With GGA-PBEsol, we obtain for the (11-20) face of IrLiRb2H6 (P-3m1) (11.8 Å film) an E_vac − E_CBM of 1.66 eV. Calculations on the (110) surface of Ba2AuSb (Fm-3m) (8.6 Å film) with HSE yield an E_vac − E_CBM of 2.54 eV. Calculations on a sheet of TlI-type TlBr (4 layers) with rev-vdW-DF2 yield an E_vac − E_CBM of 3.18 eV. With HSE, we obtain for the (100) face of ordered Ga0.5Al0.5N (Pna2_1) (8.2 Å film) an E_vac − E_CBM of 2.97 eV. With r2SCAN+rVV10, we obtain for a sheet of GeS (P63mc) (2 layers) (remark: doubtful) an E_vac − E_CBM of 4.64 eV. When GeS (Pnma) is measured, the electron affinity is 4.11 eV (photoemission ionisation energy minus band gap). With DFT-LDA, we obtain for the (001) face of AlSiP3 (Pnma) (12.1 Å film) an E_vac − E_CBM of 4.88 eV. Calculations on the (100) face of MgBa2AsSb (Cmc2_1) (4.7 Å film) with SG4 yield an E_vac − E_CBM of 1.34 eV. Calculations on the (11-20) face of CaCsSbCl6 (P312) (14.0 Å film) with HSE yield an E_vac − E_CBM of 3.00 eV. Calculations on the (010) face of NbCuK2Se4 (Fddd) (13.4 Å film) with GGA-PBEsol yield an E_vac − E_CBM of 3.35 eV. Calculations on the (100) face of VAuAg2S4 (I-42m) (8.3 Å film) with HSEsol+SOC (remark: doubtful: this k-mesh is coarse for a metal) yield an E_vac − E_CBM of 5.51 eV. With MS0, we obtain for the (11-20) surface of PbCdSnS3 (P3m1) (8.1 Å film) an E_vac − E_CBM of 3.24 eV. With HISS, we obtain for the (010) face of Hg2CdS3 (Imm2) (12.4 Å film) an E_vac − E_CBM of 4.74 eV. Calculations on the (100) face of Zn2AgBO4 (I-42m) (11.8 Å film) with GGA-PBEsol yield an E_vac − E_CBM of 5.87 eV. Calculations on the (010) surface of AgZnGaSe3 (Cm) (6.0 Å film) with N12-SX (remark: doubtful: this k-mesh is coarse for a metal) yield an E_vac − E_CBM of 3.55 eV. Calculations on the (100) surface of Li2GeF6 (P42/mnm) (9.2 Å film) with N12 yield an E_vac − E_CBM of 4.62 eV. With r²SCAN, we obtain for a neutral Cl vacancy (next to 3 Cd) in a sheet of MgCd2Cl6 (27-atom cell) (remark: doubtful) an E_vac − E_CBM of 4.78 eV.